Calculated properties

Calculations on AgBSe2 [I-42d] with hybrid DFT (HSE06) yield a lattice parameter a of 5.774 Å, a lattice parameter c of 9.154 Å, a density of 6.021 g/cm³, a mean distance to the closest neighbouring atom of 2.226 Å and an average distance from Se to its 2 nearest neighbors of 2.082 Å.
Calculations on ZnS [P3m1] (+2% biaxial strain in the (10-10) plane, other dimensions held) with DFT (r2SCAN) yield an energy relative to the unstrained structure of 8.641 meV atom⁻¹ and a mean in-plane normal stress in the tension-positive convention of 3.385 GPa.
Calculations on K2Na2SeTe [P4mm] with DFT-PBEsol yield a me* of 0.23 m₀.
Calculations on the calcium scandium zirconium oxide CaSc2ZrO6 [R3] (applied [11-20]–[0001] shear of +1.2%) with DFT (r2SCAN) yield a static k value of 17.5.
With DFT-PBEsol, we obtain for InBNP [P3m1] (at a pressure of 10 GPa) a volume of 12.8 A^3/atom.
Calculations on the Pt-Al compound PtAl [P4/nmm] with DFT (LDA) yield an E_f of -0.98 eV/atom. Experiment gives PtAl (P213) a formation enthalpy of -47.95 kcal/mol (298 K).
With WC, we obtain for the Sr-Ag-Zn-Ga compound SrAgZnGa [R3m] a lowest zone-centre optic mode frequency (negative when imaginary) of 59.42 cm-1.
With DFT (r2SCAN), we obtain for ordered Si0.5Ge0.5 [Iba2] a density of 4.268 g/cm³, a mean distance to the closest neighbouring atom of 2.368 Å, a lattice parameter a of 6.789 Å, a b of 6.796 Å, a lattice parameter c of 6.793 Å and an average distance from the Ge site to its 4 nearest neighbors of 2.441 Å.
With hybrid DFT (HSE06), we obtain for the strontium cadmium copper arsenide SrCdCu2As2 [P-3m1] an E_f of -0.52 eV/atom.
Calculations on CrTiSi3C5 [P3m1] (-1% biaxial strain in the (0001) plane) with DFT (r2SCAN) yield a lowest zone-centre optic mode frequency (negative when imaginary) of 82.65 cm-1.
With hybrid DFT (HSE06), we obtain for the copper indium tin selenide CuInSnSe4 [I-4] a calculated energy gap of 1.46 eV. Experimentally, CuInSnSe4 (tetragonal) has a band gap of 0.71 eV.
Calculations on Ga2Al2P3Sb [Cm] with GFN1-xTB (tight binding) yield an isotropic aggregate VS of 3.026 km/s and a Debye temperature ΘD from the average sound velocity of 354.0 K.
With r2SCAN+SOC, we obtain for ordered Ta0.75Nb0.25As [C2] an E_f of -0.68 eV/atom.
With optB88-vdW, we obtain for Ag2Te2Se [C2/m] a volume of 27.7 A^3/atom.
Calculations on the hafnium vanadium platinum sulfide HfV2PtS8 [C2/m] with PBEsol+DMFT yield a largest long-lived d-shell local moment in the paramagnetic state of 0.836 Bohr magnetons, a maximum equal-time d-shell moment of 1.886 Bohr magnetons and a quasiparticle mass enhancement of 1.985.
Calculations on the lanthanum chromium molybdenum oxide La2CrMoO8 [C2] (uniaxial strain ∥ [001]: +2%) with hybrid DFT (HSE06) yield a volume of 13.7 A^3/atom.
With hybrid DFT (HSE06), we obtain for the lutetium thallium indium chloride LuTl2InCl6 [R3] a calculated lowest direct bandgap of 4.454 eV, a directionally averaged hole effective mass (harmonic mean) of 1.014 m₀, a polycrystalline shear modulus in the Voigt-Reuss-Hill approximation of 3.94 GPa, a Young's modulus (Voigt–Reuss–Hill average) of 10.85 GPa, a stiffness matrix element C11 of 24.26 GPa and a stiffness matrix element C12 of 17.61 GPa.
Calculations on In4NP3 [Pmm2] with GFN1-xTB (tight binding) yield a lowest zone-centre optic mode frequency (negative when imaginary) of 49.49 cm-1.
Calculations on Ga2BP3 [Cmc21] with DFT (r2SCAN) yield a directionally averaged hole effective mass (harmonic mean) of 0.306 m₀, a largest normal-mode wavenumber at the simulation cell's Brillouin-zone center of 697.5 cm-1 and a mixing energy relative to GaP and BP in the P63mc structure of 91.21 meV atom⁻¹.
Calculations on BaZrP2O8 [P-3m1] with MS-PBEl yield a calculated lowest direct bandgap of 4.468 eV.
With DFT (r2SCAN), we obtain for H4NF [P-43m] (+1.5% shear strain between [110] and [001]) (remark: without LO-TO splitting) a highest-frequency Γ mode without LO–TO splitting of 3166 cm-1. In the lab, unstrained H4NF (P63mc) shows a highest zone-centre phonon of 2876 cm⁻¹ (powder, Raman spectroscopy).
With optPBE-vdW, we obtain for AsScSeTe2 [R-3m] an E_f of -0.71 eV/atom.
With SCAN+rVV10, we obtain for the barium manganese antimonide BaMn2Sb2 [Fmmm] a net spin moment of 1.66 μB per atom.
Calculations on the sodium europium sulfide NaEuS2 [R-3m] with r2SCAN+SOC yield a DOS near EF (about ±0.4 eV) of 0.601 states/eV per atom, a maximum local spin moment of 6.087 Bohr magnetons and a largest orbital moment magnitude on any atom of 0.412 Bohr magnetons.
With DFT (r2SCAN), we obtain for the barium strontium oxide Ba2SrO3 [Cmcm] an average distance from Sr to its 6 nearest neighbors of 2.620 Å.
With M06, we obtain for chalcopyrite NaPN2 a calculated energy gap of 7.31 eV.
Calculations on Mg4SnS4Te [R3m] with optB86b-vdW yield a me* of 0.37 m₀.
With DFT (r2SCAN), we obtain for the vanadium aluminum fluoride VAl2F4 [I4/mmm] (at the lattice parameters of VTl2F4) a DOS near EF (about ±0.2 eV) of 0.554 states/eV per atom, a degree of spin polarisation around EF of 73.98 % and a maximum local spin moment of 1.849 Bohr magnetons.
With rigid-ion Morse (force field), we obtain for beta-aluminium titanate (ε_biax = +1.5% in the (100) plane) (remark: doubtful: it relaxed to a cell whose proportions differ from the given one's by over 8%) a volume of 10.4 A^3/atom.
Calculations on the calcium tin lead telluride Ca4SnPbTe6 [C2/m] with DFT-PBEsol yield a volume of 31.8 A^3/atom.
With PET-OMat-S (machine-learned potential), we obtain for Ga2AlAsSb2 [I-4m2] (uniaxial strain ∥ [110]: -1%) a volume of 22.2 A^3/atom.
With DFT (r2SCAN), we obtain for the Ni-In-Sn compound Ni2InSn [P63/mmc] an E_f of -0.14 eV/atom.